Crystal & Symmetry & System & Theory & Aqueous decomposition free energy ΔG_pbx at 1.23 V and pH 7 [eV atom⁻¹] & Fraction of non-O, non-H atoms dissolved or released as gas at pH 7 and 1.23 V [%] & Volume of O-bearing solid corrosion products normalized to the volume of material consumed (pH 7, 1.23 V) \\
\hline
NbNiAl & #74 & pH: 7 & a Pourbaix diagram (r2SCAN, with tabulated energies of ions and oxides) & 6.16 & 33 & 1.7 \\